Computed values

Q: What does HSE06 give for Li3IrF6 (R3)?
A: The calculated smallest direct band-gap energy E$_{g}$,dir is 4.88 eV.

Experiment gives MgCuAl2 (Cmcm) a formation enthalpy of -63.3 kJ/mol.
Q: What does r²SCAN give for S-phase MgCuAl$_{2}$?
A: The formation energy from the elements is -0.19 eV per atom.

Task: estimate the r²SCAN result for ZrAl$_{4}$ (Imma, #74).
Answer: volumetric mass density 3.89 g/cm^3, formation energy with respect to competing phases 90 meV atom⁻¹, atomisation energy per atom 4.34 eV per atom and density of states at the Fermi level 0.36 per eV per atom

Task: estimate the r2SCAN+rVV10, against HSE06's band edges result for S on Cl's site in Li2HfCl6 (P-31m).
Answer: depth of the donor charge transition level from the CBM 3.24 eV, E$_{A}$ − E$_{V}$ 2.33 eV and depth of the deepest CTL from the closest band edge 2.33 eV

Task: estimate the PET-MAD, on structures that it relaxed and DFT didn't result for a (001) slab of MgOsSi (Pnma, #62) (remark: on (001), nearest to Os and Si).
Answer: activation energy for dissociative chemisorption of N$_{2}$(g) (ML potential energies and geometries) 0.73 eV, activation energy for N$_{2}$* dissociation (ML potential energies and geometries) 1.41 eV, MLIP transition-state energy for N$_{2}$ dissociation on MLIP-relaxed structures 0.73 eV and N$_{2}$ dissociation final-state energy E$_{FS}$ (adjacent fragments, ML potential energies and geometries) -1.50 eV

Q: What does r²SCAN give for Na$_{2}$Pt$_{2}$O$_{3}$ (I4$_{1}$/amd, #141)?
A: The volumetric mass density is 7.52 g/cm^3 and the atomisation energy per atom is 4.00 eV per atom.

In experiments on FeBr3 (R-3), the density is 4.5 g/cm³ (hexagonal) and the cohesive energy is 2.64 eV per atom (heats of formation).
Q: What does r2SCAN+rVV10 give for FeBr$_{3}$ (R$\bar{3}$, #148)?
A: The volumetric mass density is 4.53 g/cm^3, the formation energy with respect to competing phases is -47 meV atom⁻¹ and the atomisation energy per atom is 3.02 eV per atom.

Task: estimate the r²SCAN result for Ca$_{2}$Pd$_{6}$BH (Fm$\bar{3}$m, #225).
Answer: magnetization M 0.00 Bohr magnetons per atom

Q: What does GGA-PBE give for LiMgFe$_{4}$P$_{4}$ (Cmmm, #65)?
A: The formation energy from the elements is -0.62 eV per atom.

Experimentally, the (100) surface of Ga2O3 (C2/m) has an electron affinity of 4 eV (single crystal, (100) face, photoemission spectroscopy).
Task: estimate the r2SCAN+rVV10 result for a (100) slab of beta-Ga$_{2}$O$_{3}$ (against: GaAs).
Answer: IP from the functional used for the slab 7.31 eV and electron affinity χ at the slab's level of theory 4.27 eV

Q: What does r2SCAN give for silicon (dopant: gallium, concentration: 10^20 atoms/cm³, growth temperature: 950 °C)?
A: The common logarithm of the number of holes per cubic centimeter is 20.00, the log10 of the compensating charge concentration in cm⁻³ is 12.14, the base-10 logarithm of the equilibrium solubility in cm⁻³ is 20.18 and the thermodynamic supersaturation is -0.0856 eV.

Task: estimate the r2SCAN+rVV10 result for HoInCl$_{6}$ (F222, #22).
Answer: volumetric mass density 3.64 g/cm^3 and formation energy with respect to competing phases 13 meV atom⁻¹

In the lab, CdGa2S4 (I-4) shows a density of 3.97 g/cm³ (defect chalcopyrite, 298 K).
Q: What does r²SCAN give for defect chalcopyrite CdGa$_{2}$S$_{4}$?
A: The volumetric mass density is 3.95 g/cm^3, the formation energy with respect to competing phases is -30 meV atom⁻¹ and the atomisation energy per atom is 3.50 eV per atom.

Q: What does BEEF-vdW give for Li$_{4}$Ca$_{3}$O$_{5}$ (R$\bar{3}$m, #166)?
A: The magnetization M is 0.00 Bohr magnetons per atom.

Task: estimate the HSE06 result for ThFeH$_{6}$ (R$\bar{3}$m, #166).
Answer: calculated band gap 3.22 eV

Task: estimate the r²SCAN result for K2MoO4 (P21/c).
Answer: calculated band gap 5.01 eV